compound, space group, case, lab value, functional, remark, result
AlCuZr, Imma, -, -, PBEsol, -, formation energy from the elements -0.42 eV/atom
FePt2Co6, C2/m, -, -, r²SCAN, -, crystallographic density Dx 12.18 g cm⁻³; average distance from each atom to its closest neighbor 2.457 angstrom; lattice constant a 8.210 angstrom; unit-cell edge length b 3.615 angstrom; unit cell dimension c 7.771 angstrom; lattice parameter β (conventional cell) 109.0 °
SnVO₄, Pmn2₁, -, -, HISS, -, largest local magnetic moment (spin contribution) 0.838 Bohr magnetons
AuCsS₂O₈, P1̄, at the lattice parameters of RbAuS₂O₈, -, G0W0+BSE, -, binding energy of the lowest Q = 0 exciton 2.539 eV; lowest bright exciton energy 4.695 eV; real part of the complex refractive index at 589 nm with excitonic effects 1.755
InAlPt, P4/nmm, uniaxially strained by +0.75% along [100], -, rev-vdW-DF2, -, average volume per atom 19.9 Å³/atom
SnHfO₄, Cmmm, -, -, HSE06, -, theoretical bandgap energy 4.17 eV
HfGeO₄, P2₁/c, -, -, r²SCAN, -, hole effective mass mh* harmonically averaged over directions 1.817 m_e
Hf4Mn2Fe3Co3, R-3m, -, -, PBEsol, -, Poisson's ratio (Voigt–Reuss–Hill average) 0.294; polycrystalline P-wave velocity 5.048 km s⁻¹; transverse sound velocity vt of the polycrystalline aggregate 2.728 km s⁻¹; ΘD (elastic) 381.9 K
CuAu-ordered Ga₂PAs, -, ε_biax = -2% in the (001) plane, "GaP0.5As0.5 (alloy, F-43m): smallest direct gap = 2.04 eV (polycrystal, 1e+17 carriers per cm³, 300 K, electroreflectance)", GW (G0W0 from PBE), -, theoretical lowest direct bandgap 1.783 eV
InNiY, P6̄2m, ε_biax = +1% in the (101̄0) plane, -, WC, -, theoretical bandgap energy 0.00 eV
FeCuSb, P4/nmm, -, "a = 3.912, c = 6.262 Å (polycrystal, 300 K, structure refinement)", PBEsol, -, lattice constant a 3.849 angstrom; unit cell dimension c 6.202 angstrom; crystallographic density Dx 8.717 g cm⁻³; average distance from each atom to its closest neighbor 2.594 angstrom
Bi₂Sc₂Sb₂Se₉, Cm, -, -, r²SCAN+D3(BJ), -, crystallographic density Dx 6.003 g cm⁻³; average distance from each atom to its closest neighbor 2.722 angstrom; lattice constant a 19.63 angstrom; unit-cell edge length b 3.966 angstrom; unit cell dimension c 13.52 angstrom; lattice parameter β (conventional cell) 129.8 °
SrMg6Al2, P4/mmm, "+1.5% biaxial strain in the (001) plane, other dimensions held", -, HSE06, -, theoretical bandgap energy 0.00 eV
CdGaCsCl₆, P312, -, -, LMBJ, doubtful, average electron effective mass 2.63 m_e
BaCaSeTe, P2/m, Pm order with 67% unlike pairs, -, HSE06, -, E − E(R3m ordering) 24.09 meV per atom
ZrNbNi2Si4, P4mm, -, -, PET-OMat-S (machine-learned potential), -, lowest ω_opt(Γ) (< 0 if imaginary) 139.6 cm⁻¹